## Ba7PdTa16O48 (No. 5), spin-unpolarized
B3LYP results
atomic volume: 16 Å^3/atom

## xenotime YPO4
HSE06 results
static dielectric constant ε0: 9
experiment: static permittivity 8.1 (xenotime, natural mineral)

## Nb3Sb2Te5 (No. 136)
r²SCAN results
formation energy: -0.5 eV per atom

## CeRhSb (Pnma)
r²SCAN results
largest local moment: 0.85 μB
saturation magnetisation μ_0M_s: 0.00 T
modulus of the electron spin polarization P(EF): 0.00 %
energy gain of the FM state over the most stable alternative spin configuration: -9 meV per magnetic atom

## BeGeP2 (No. 122)
r²SCAN results
calculated electronic band gap: 1.1 eV

## Sr6Ga5N (No. 167)
r²SCAN results
atomic volume: 28 Å^3/atom

## BaCuO2 (Cmcm)
r²SCAN results
formation energy: -1.8 eV per atom

## Rb2AgIn7 (P-4m2), (113) surface
r²SCAN results
surface energy σ: 0.5 J m⁻²

## LaMg3Ag2 (P6/mmm)
r²SCAN results
magnetic moment per atom: 0.0 μB per atom

## cubic perovskite ScRh3B
r2SCAN+rVV10 results
shear modulus: 108 GPa
elastic modulus (E): 278 GPa

## Hf2Zr2O (No. 123), interstitial He atom
r²SCAN results
net cell magnetic moment change ΔM for one added He atom: 0.00 μB

## BaIr2Zn2 (No. 139)
r²SCAN results
bulk modulus B0: 104 GPa

## AcMg9Ag2 (No. 141)
r²SCAN results
formation energy: -0.2 eV per atom

## Ti5Si3C (No. 193), (11-20)-oriented surface
r²SCAN results
work function: 4.6 eV

## Sc7TaMo12O48 (No. 1)
HSE06 results
calculated minimum direct energy gap: 0.44 eV

## MgHgZn2S4 (I-42m)
r2SCAN+rVV10 results
γ_(001) for the most stable termination: 0.52 J m⁻²

## K2NaFeO3 (No. 64)
r²SCAN results
atomic volume: 17 Å^3/atom

## V16PSe15 (No. 8)
HSE06 results
calculated electronic band gap: 0.4 eV

## Mn2Fe7 (No. 164), interstitial Se atom
r²SCAN results
binding energy of a single interstitial Se atom: -1.70 eV
effective volume of one added selenium atom: 21.0 Å^3
net cell magnetic moment change ΔM for one added Se atom: 1.47 μB

## K2Pd3Se4 (Fddd)
HSE06 results
calculated electronic band gap: 1.5 eV

## YZn3Ga (No. 107)
r²SCAN results
atomic volume: 18 Å^3/atom

## wurtzite CdTe (P63mc)
r²SCAN results
crystal density: 5.65 g/cm³
E_hull (compound itself excluded from the hull): -331 meV/atom
cohesive energy of the solid: 2.24 eV per atom
experiment: density 5.9 g/cm³ (wurtzite, 300 K); CdTe (zincblende, F-43m): cohesive energy 2.08 eV per atom

## Cu2MgGeSe4 (No. 82), interstitial H atom
the study of a defect (r2SCAN+rVV10, against HSE06's band edges) results
ΔHf of the defect at EF = E_VBM + Eg/2 in its most favorable growth limit: 1.68 eV

## La6UO12 (R-3)
r²SCAN results
atomic volume: 17 Å^3/atom
experiment: volume 16.62 Å³/atom (diffraction)

## orthorhombic MgSiN2
TASK results
calculated electronic band gap: 6.0 eV
experiment: band gap 5.6 eV (wurtzite-type superstructure, orthorhombic, powder, X-ray absorption and emission spectroscopy)

## SmCoAsO (No. 129), (001)-oriented surface
RPBE results
nitrogen adsorption energy calculated with the RPBE functional: -1.12 eV

## Bi2Si3O9 (No. 176)
derived from HSE06, and from the study of self-trapping (r2SCAN, with the carrier's self-interaction removed), with any spin-orbit correction results
calculated band gap (including any spin-orbit correction) minus the self-trapped hole level depth: 3.19 eV

## K2MgCl4 (No. 139)
r2SCAN+rVV10 results
bulk modulus B0: 27 GPa

## Ba12Ru3WO28 (P-1)
HSE06 results
calculated minimum direct energy gap: 0.65 eV

## PrPdZn (No. 189), (20-21)-oriented surface
r²SCAN results
surface energy σ: 1.1 J m⁻²

## Co2CuGe2 (Pnma)
r²SCAN results
bulk modulus B0: 144 GPa

## Ta4CN (No. 12), Pd in dilute solid solution
r²SCAN results
heat of solution of palladium on the tantalum sublattice: 1.17 eV
heat of solution of palladium on the tantalum sublattice at the solubility limit: 1.68 eV
volume change per Pd atom substituting for Ta: 0.6 Å^3